Compound  Symmetry  System  Theory  Remark  Result  lab value
In4NAs3  P3m1  +3% uniaxial strain along [0001]  LDA  -  average DOS within approximately ±0.2 eV of the Fermi level 0.127 states/eV per atom  -
TiVO4 (titanium vanadium oxide)  Pmc21  -  BLYP  doubtful: it includes the strain energy of another functional's geometry  formation energy per atom -3.03 eV/atom  -
Ba4ZnCuF12 (barium zinc copper fluoride)  C2/m  -  SevenNet-l3i5 (machine-learned potential)  without LO-TO splitting  ω_max(Γ) 518 cm-1  -
Ti2Al3Co3 intermetallic  R-3m  -  PET-OMat-S (machine-learned potential)  -  volume per atom 13.4 Å³/atom  -
CdMgZn3O5 (cadmium magnesium zinc oxide)  P1  +2.4% uniaxial strain along [010], other dimensions held  HSE06  -  computed E_g (direct) 2.375 eV; strain energy E_s 4.366 meV atom⁻¹; uniaxial normal stress (compression negative) 4.763 GPa  -
Sr6TaO8  Fm-3m  -2% biaxial strain in the (001) plane  SevenNet-l3i5 (machine-learned potential)  -  volume per atom 17.6 Å³/atom  -
In3AuAl3Ge2 (indium gold aluminum germanide)  P-62m  +1.2% biaxial strain in the (10-10) plane  r²SCAN  -  average DOS within approximately ±0.2 eV of the Fermi level 0.341 states/eV per atom; average of the two in-plane principal stresses (tension taken as positive) 1.343 GPa  -
Pd7Au intermetallic  Fm-3m  -  r²SCAN  -  lattice constant a 7.884 Å; density 12.77 g/cm^3; mean nearest-neighbour (NN) spacing 2.787 Å  -
Au4CuIn intermetallic  F-43m  -  PBEsol  -  formation energy per atom 0.13 eV/atom  -
Sc4PtAg2Ga intermetallic  R-3m  -  HSE12s  -  volume per atom 19.2 Å³/atom  -
InAlB2P4  I-42m  -  B1WC  -  computed E_g (direct) 1.371 eV  -
scheelite-type ZrSiO4  -  -  r²SCAN  -  volume per atom 9.9 Å³/atom  volume = 9.81 Å³/atom (diffraction)
Ge2TeS3  C2  -0.5% uniaxial strain along [010]  PET-OMat-S+D3(BJ) (machine-learned potential)  -  strain energy E_s 0.046 meV atom⁻¹; uniaxial normal stress (compression negative) -0.114 GPa  -
Mn2HfTeO8  Cmmm  spins alternating (001) planes  r²SCAN  -  volume per atom 11.4 Å³/atom  -
InSb3STe5  Cm  -  HSE06  doubtful  directionally averaged hole effective mass (harmonic mean) 0.251 m_0  -
Cd3Zn2S5 (cadmium zinc sulfide)  I-4m2  -  LDA  -  formation energy per atom -0.83 eV/atom  -
MoRuCo intermetallic  P63/mmc  -  vdW-DF2  -  volume per atom 14.2 Å³/atom  -
Nb2SnSSe5  P3m1  -  HSE06+D3(BJ)  -  computed energy gap 0.00 eV  -
D019 Ni3In  -  at 8 GPa  PBEsol  -  average DOS within approximately ±0.2 eV of the Fermi level 1.129 states/eV per atom; spin polarisation in the vicinity of the Fermi level -33.55 %; maximum spin magnetic moment on a single atom 0.153 μB  -
MoSn4S8Se2  P3m1  -  PBEsol+DMFT  -  largest paramagnetic-state d-shell local moment at long times 0.587 μB; maximum instantaneous local moment of a d shell 1.970 μB; quasiparticle mass enhancement 1/Z 1.494  -
NaBiTi2O6  R3  -1.2% biaxial strain in the (0001) plane  LDA  -  electron band mass 1.31 m_0  -
NaAs3O4I2  Amm2  at 4 GPa  PBEsol+D3(BJ)  -  electron band mass 0.26 m_0  -
β-B2O3  -  -  HSE06@PBE  -  computed E_g (direct) 10.84 eV  -
Ba2IrO6 (barium iridium oxide)  Fm-3m  -  HISS  -  average DOS within approximately ±0.2 eV of the Fermi level 0.546 states/eV per atom  -
YCuS2 (yttrium copper sulfide)  C2/m  -  PBEsol  -  volume per atom 19.7 Å³/atom  YCuS2 (Pnma): volume = 21.06 Å³/atom (diffraction)
Al3Cu4 intermetallic  I4/mmm  -1% uniaxial strain along [001]  optPBE-vdW  -  average DOS within approximately ±0.2 eV of the Fermi level 0.199 states/eV per atom  -
Nb4ZnC2As  P-6m2  -1.5% biaxial strain in the (0001) plane  MACE-MPA-0 (machine-learned potential)  -  strain energy E_s 5.359 meV atom⁻¹; average of the two in-plane principal stresses (tension taken as positive) -3.968 GPa  -
YCo2B2 (yttrium cobalt boride)  I4/mmm  on the lattice of YCo2P2  PBEsol  -  average DOS within approximately ±0.2 eV of the Fermi level 0.676 states/eV per atom  -
Mg2Hg2ZnTe5 (magnesium mercury zinc telluride)  I-4m2  +2% biaxial strain in the (001) plane, other dimensions held  OFR2  -  directionally averaged hole effective mass (harmonic mean) 0.216 m_0; strain energy E_s 7.115 meV atom⁻¹; average of the two in-plane principal stresses (tension taken as positive) 1.682 GPa  -
InAlWO6  P-31c  -  PBEsol  -  formation energy per atom -2.26 eV/atom  -
SrHfTeO6  P312  -  LDA  -  formation energy per atom -2.72 eV/atom  -
FeZn2  I4/mmm  spins parallel  BEEF-vdW  -  average DOS within approximately ±0.4 eV of the Fermi level 0.473 states/eV per atom; spin polarisation in the vicinity of the Fermi level -29.67 %; maximum spin magnetic moment on a single atom 2.475 μB  -